Task: estimate the DFT-PBE result for Ba2TiSnO6 (P4mm) (-2% biaxial strain in the (001) plane).
Answer: V/N 13.8 Å3/atom

Q: What does DFT-PBEsol give for MgCd2S3 (Imm2)?
A: The V/N is 24.0 Å3/atom.

Experimentally, SiC (R3m) at ambient pressure has a volume of 10.36 Å³/atom (diffraction).
Q: What does Vashishta (force field) give for 4H-silicon carbide (at 6 GPa)?
A: The V/N is 10.0 Å3/atom.

Task: estimate the PET-OMat-S (machine-learned potential) result for SnSi$_5$C$_6$ (P31m).
Answer: V/N 11.3 Å3/atom

In experiments on NbN (P63/mmc), the volume is 10.55 Å³/atom (diffraction).
Task: estimate the MACE-MPA-0 (machine-learned potential) result for δ′-niobium nitride.
Answer: V/N 10.9 Å3/atom

Q: What does PET-OMAD-S (machine-learned potential) give for NbLi$_7$O$_6$ (R3) (+3% (10$\bar{1}$0) biaxial strain)?
A: The V/N is 9.5 Å3/atom.

Measurements on YAlO3 (P63/mmc) find a volume of 12.34 Å³/atom (diffraction).
Task: estimate the DFT-PBE result for YAlO3 (R32).
Answer: V/N 11.6 Å3/atom

Task: estimate the DFT-PBEsol result for ZnPbTe$_2$ (R3m).
Answer: V/N 35.4 Å3/atom

Q: What does GFN1-xTB (tight binding) give for InAl2P3 (Imm2)?
A: The V/N is 23.0 Å3/atom.

Experiment gives In2Si2O7 (C2/m) a volume of 11.89 Å³/atom (300 K, diffraction).
Task: estimate the DFT-r2SCAN result for thortveitite-type indium disilicate.
Answer: V/N 12.0 Å3/atom

Q: What does LAK give for ordered Ga$_{0.25}$Al$_{0.75}$N (P3m1) (uniaxial strain ε = -1.6% along [0001])?
A: The V/N is 10.7 Å3/atom.

In the lab, PtBi (P63/mmc) shows a volume of 22.13 Å³/atom (diffraction).
Q: What does DFT-PBEsol give for NiAs-type PtBi (P63/mmc)?
A: The V/N is 22.6 Å3/atom.

Q: What does PET-MAD-S 1.6 (machine-learned potential) give for SnZnCu$_2$S$_3$Se (P1) (uniaxial strain ε = +2.4% along [010])?
A: The V/N is 20.7 Å3/atom.

Q: What does rigid-ion Morse (force field) give for ordered Ge$_{0.25}$Si$_{0.75}$O$_2$ (C2) (uniaxial strain ε = -2.4% along [100])?
A: The V/N is 14.1 Å3/atom.

Q: What does SevenNet-0 (machine-learned potential) give for Bi$_2$In$_2$Ni$_3$ (C2/m)?
A: The V/N is 19.7 Å3/atom.

Task: estimate the DFT-PBE result for ordered In$_{0.5}$Ga$_{0.5}$As (Cm).
Answer: V/N 26.6 Å3/atom

Q: What does DFT-PBE give for CdMnTe2 (Cm) (+1.5% biaxial strain in the (001) plane)?
A: The V/N is 34.5 Å3/atom.

Q: What does MACE-MPA-0 (machine-learned potential) give for TiVSi (F$\bar{4}$3m)?
A: The V/N is 17.5 Å3/atom.

Q: What does rev-vdW-DF2 give for WSbI (P$\bar{6}$m2)?
A: The V/N is 24.1 Å3/atom.

Q: What does DFT-PBE give for Pb$_3$STe$_2$ (I4/mmm)?
A: The V/N is 32.6 Å3/atom.

Task: estimate the PET-MAD-S 1.6 (machine-learned potential) result for Ta2Al3C4 (P63/mmc) (+1% uniaxial strain along [1-100]).
Answer: V/N 11.2 Å3/atom

Q: What does DFT-PBEsol give for ordered Sn$_{0.5}$Si$_{0.5}$O$_2$ (P$\bar{3}$m1)?
A: The V/N is 21.9 Å3/atom.

In experiments on Ti2O3 (R-3c), the volume is 10.44 Å³/atom (diffraction).
Q: What does DFT-r2SCAN give for α-titanium(III) oxide?
A: The V/N is 10.4 Å3/atom.

Q: What does rVV10 give for zirconium ditelluride (P$\bar{3}$m1)?
A: The V/N is 31.2 Å3/atom.

Measurements on unstrained TiS2 (C2/m) find a volume of 39.12 Å³/atom (diffraction).
Task: estimate the DFT-PBE result for spinel titanium disulfide (+0.75% (001) biaxial strain).
Answer: V/N 19.9 Å3/atom

Q: What does rigid-ion Morse (force field) give for ordered Sn$_{0.5}$Ge$_{0.5}$O$_2$ (P2/c) (-2.4% (100) biaxial strain)?
A: The V/N is 10.2 Å3/atom.

Q: What does DFT (LDA) give for CoAgCs$_2$F$_6$ (Fm$\bar{3}$m)?
A: The V/N is 15.3 Å3/atom.

Task: estimate the DFT-PBE result for BaLaAu10 (Pmmm).
Answer: V/N 22.2 Å3/atom

Task: estimate the DFT-PBEsol result for NiPtIr$_2$Si$_4$ (Amm2) (-3.6% (010) biaxial strain).
Answer: V/N 13.2 Å3/atom

Q: What does DFT-PBEsol give for Nb3VC4 (Pm-3m)?
A: The V/N is 10.5 Å3/atom.

Task: estimate the GFN1-xTB (tight binding) result for ordered MoS$_{1.5}$Se$_{0.5}$ (P$\bar{3}$m1) (+2% (0001) biaxial strain) (remark: doubtful: it relaxed to a cell whose proportions differ from the given one's by over 8%).
Answer: V/N 19.1 Å3/atom

Q: What does PET-OMat-S (machine-learned potential) give for GeSi2O6 (C222)?
A: The V/N is 14.9 Å3/atom.